Simulation summary

We ran non-SCC DFTB (tight binding) on SiO2 in P6222 (+2% biaxial strain in the (11-20) plane) and found that its atomic volume is 13.3 Å3/atom. In the lab, unstrained SiO2 (P6222) shows a volume of 13.23 Å³/atom (diffraction).
We ran DFT (PBE) on α-ThSi2-type lanthanum disilicide (+4.5% [110]/[001] shear strain) and found that its average DOS within approximately ±0.2 eV of the Fermi level is 0.499 states/eV per atom, its ΔE vs. the undeformed cell is 5.816 meV per atom and its shearing stress (τ) is 1.873 GPa.
When Y3AlO6 in Cm is calculated with MACE-MPA-0 (machine-learned potential), the bulk modulus B is 115 GPa.
When an atomically thin sheet of Ga1 In1 Se2 is calculated with rev-vdW-DF2 (remark: doubtful), the IP is 6.03 eV.